Simulation summary

HSE06 run on Y2SnC [P6_3/mmc], (11-20) facet, 3.6 Å thick (remark: doubtful) finished: theoretical smallest direct gap = 0.658 eV
rev-vdW-DF2 run on Cs3K2AuAs2, (11-20) thin film, film thickness ~9 Å, plane indexed on the ordered lattice, Ag replacing the outermost Au atoms (remark: doubtful: the gap is so narrow that the bands may be crossed or inverted) finished: theoretical smallest direct gap = 0.172 eV
HSE06 run on BaZn2Bi2 [P-3m1], (10-11) surface, 7.2 Å film finished: theoretical smallest direct gap = 0.875 eV
HSE12 run on KNa2P [Pmmn] finished: theoretical smallest direct gap = 1.090 eV
r²SCAN run on CdInAsS [R3m], (11-20) surface, 8.5 Å film finished: theoretical smallest direct gap = 1.667 eV
HSE06 run on Li2BaSrSb2 [P-3m1], (11-20) surface, 9.7 Å film finished: theoretical smallest direct gap = 1.526 eV
HSE06 run on MgPb3S2Se2 [R3m], (11-20) facet, 8.2 Å thick finished: theoretical smallest direct gap = 2.175 eV
OFR2 run on CsHgInCl6 [P312] finished: theoretical smallest direct gap = 2.953 eV
HISS run on Ba2OHI [C2/m] finished: theoretical smallest direct gap = 5.068 eV, hole mass (harmonic mean over directions) = 2.003 m_e
HSE06 run on ScBN2 [P3m1] finished: theoretical smallest direct gap = 3.423 eV
r²SCAN run on BiGaO3 [Pnma] finished: theoretical smallest direct gap = 3.655 eV
r²SCAN run on PbSn2S2Se [Cmc2_1], (1 0 0) facet, 11.3 Å thick finished: theoretical smallest direct gap = 1.045 eV
LDA run on Ga4AlSb5 [I-4m2], (1 0 0) facet, 6.5 Å thick (remark: doubtful: the gap is so narrow that the bands may be crossed or inverted) finished: theoretical smallest direct gap = 0.227 eV; vs experiment: Al0.2Ga0.8Sb (alloy, F-43m): band gap 0.94 eV (300 K, cast ingot, p-type 8.6e17 to 2.8e18 cm-3, optical)
r²SCAN run on SrZnOTe [P6_3mc], (11-20) facet, 6.2 Å thick finished: theoretical smallest direct gap = 2.907 eV
GW (G0W0@PBEsol) run on CsNa2Bi [Fm-3m], (1 1 0) facet, 5.7 Å thick finished: theoretical smallest direct gap = 0.687 eV
HSE06 run on AcAt3, (0001) thin film, thickness ≈ 12 Å, Br substituted for the outermost At finished: theoretical smallest direct gap = 3.068 eV
HSE06+D3 run on BiSbSe2Te [P21/m], sheet, 1 layer finished: theoretical smallest direct gap = 1.629 eV; vs experiment: bulk BiSbSe2Te (tetradymite solid solution, R-3m): band gap 0.3 eV (77 K, scanning tunneling spectroscopy)
HSE06 run on AlSiCN [P3m1], (11-20) facet, 7.7 Å thick finished: theoretical smallest direct gap = 3.096 eV
HSE06 run on BaSrCa2Sb2O [I4mm] finished: theoretical smallest direct gap = 1.269 eV
HISS+SOC run on BiTe2Br4 [P-1], 2D form, 1-layer finished: theoretical smallest direct gap = 1.690 eV
r²SCAN run on Sc3Ga2N5 [Immm], (0 1 0) facet, 6.7 Å thick finished: theoretical smallest direct gap = 1.288 eV
HSE06 run on MgZn2N2 [P-3m1], (10-11) surface, 5.1 Å film finished: theoretical smallest direct gap = 1.202 eV
optPBE-vdW run on KAuSe [Cmcm], (010) surface, 4.1 Å film finished: theoretical smallest direct gap = 1.566 eV
HSE06 run on cesium lead iodide [Cmcm] finished: theoretical smallest direct gap = 3.170 eV
HSEsol run on CsKS [P4/nmm], (1 0 0) facet, 7.6 Å thick finished: theoretical smallest direct gap = 2.292 eV
HSE06 run on magnesium selenate [I-4] finished: theoretical smallest direct gap = 6.150 eV
HSE06 run on BaTiO3 [C2/c], (001) surface, 11.9 Å film finished: theoretical smallest direct gap = 5.348 eV; vs experiment: bulk BaTiO3 (tetragonal, P4mm): smallest direct gap 3.13 eV (single crystal, 298 K, from k^2 extrapolation, optical absorption edge)
r²SCAN run on bismuth pyrotitanate [C2/m], (1 1 0) facet, 11.2 Å thick finished: theoretical smallest direct gap = 3.073 eV; vs experiment: bulk Bi2Ti2O7 (Fd-3m): band gap 3.0 eV
HSE06 run on BiSbSeTe2 [R3m] finished: theoretical smallest direct gap = 0.632 eV
HSE06+D3(BJ) run on Mo5S6Se4 [Cm], 2D form, 1-layer finished: theoretical smallest direct gap = 2.044 eV
HSE03 run on CdInPS [R3m] finished: theoretical smallest direct gap = 1.369 eV
HSE06 run on BaBePH [P3m1] finished: theoretical smallest direct gap = 2.797 eV